Calculated properties

With r2SCAN+U, we obtain for Li2Mn3TeO8 (space group C2/c) an atomic volume of 11.3 A^3/atom.

With r2SCAN+rVV10, we obtain for BaAu4Bi4 (space group P42/nmc) an atomic volume of 27.9 A^3/atom.

With r2SCAN+rVV10, we obtain for C5H16Cl2O9P2Zn (space group P-1) an atomic volume of 9.8 A^3/atom. When C5H16Cl2O9P2Zn (P-1) is measured, the volume is 10.27 Å³/atom (120 K, diffraction).

Calculations on Sr2MnNbO6 (space group I4/mmm) with r2SCAN+U yield an atomic volume of 12.6 A^3/atom.

Calculations on Ho5Rh3 (space group P63/mcm) with r²SCAN yield an atomic volume of 22.5 A^3/atom. Experiment gives Ho5Rh3 (P63/mcm) a volume of 22.50 Å³/atom (diffraction).

With r²SCAN, we obtain for La4Pt2In (space group Pbam) an atomic volume of 29.1 A^3/atom.

Calculations on TlAl3(BO3)4 (space group R32) with r²SCAN yield an atomic volume of 9.0 A^3/atom.

With r2SCAN+rVV10, we obtain for K2(NH3)H2 (space group Cm) an atomic volume of 14.9 A^3/atom.

With r²SCAN, we obtain for RbTlBe2F8 (space group C2/m) an atomic volume of 15.4 A^3/atom.

Calculations on Zr2Ag2In (space group Cmmm) with r²SCAN yield an atomic volume of 20.0 A^3/atom.

Calculations on BaBiAtO6 (space group P312) with r²SCAN yield an atomic volume of 18.0 A^3/atom.

Calculations on Zr2CuAu (space group Pmma) with r²SCAN yield an atomic volume of 18.8 A^3/atom.

With r2SCAN+rVV10, we obtain for C14H15FN2O2S (space group P-1) an atomic volume of 9.3 A^3/atom.

Calculations on Ba3Ca2Ge2N6 (space group C2/c) with r²SCAN yield an atomic volume of 18.2 A^3/atom.

With r2SCAN+U, we obtain for Sr3YFeO6 (space group R-3c) an atomic volume of 14.3 A^3/atom.

With r²SCAN, we obtain for CaScGa2Al2 (space group P-3m1) an atomic volume of 20.1 A^3/atom.